Calculated properties

Q: What does DFT (PBE) give for monoclinic W2VSi6 in C2/m?
A: The volume per atom is 13.4 Å^3/atom.

Task: estimate the MACE-MPA-0+D3(BJ) (machine-learned potential) result for SiS2-type beryllium dichloride (+2% biaxial strain in the (100) plane, other dimensions held).
Answer: E(ε) − E(0) 2.493 meV per atom and average in-plane stress (tensile positive) 0.814 GPa

Q: What does MACE-MPA-0 (machine-learned potential) give for NaAuC2N2 in R-3 (remark: without LO-TO splitting)?
A: The top zone-centre optical mode is 2205 cm⁻¹.

Task: estimate the SevenNet-0 (machine-learned potential) result for α-bismuth iron oxide (-1.2% biaxial strain in the (0001) plane).
Answer: volume per atom 12.7 Å^3/atom
In experiments on unstrained BiFeO3 (R3c), the volume is 12.36 Å³/atom (296 K, diffraction).

Task: estimate the SevenNet-l3i5 (machine-learned potential) result for rhombohedral Al4HfZrC5 in R3m (-2% biaxial strain in the (0001) plane).
Answer: volume per atom 11.7 Å^3/atom

Q: What does DFT (r2SCAN) give for tetragonal ordered Hf0.75Zr0.25O2 in P-4m2?
A: The electron band mass is 1.07 m_e.

Task: estimate the DFT (PBE) result for rhombohedral SrPb2Zr2Nb2O12 in R-3m (on the lattice of Ba2SrZr2Nb2O12).
Answer: calculated bandgap energy 2.04 eV

Task: estimate the DFT-LDA result for trigonal Y2InN3 in P-3m1.
Answer: mass density 6.901 g/cm^3, mean nearest-neighbour distance 2.371 Å, length of lattice vector a 3.380 Å, unit-cell parameter c 16.28 Å and avg. NN distance at the Y site (6 neighbors) 2.391 Å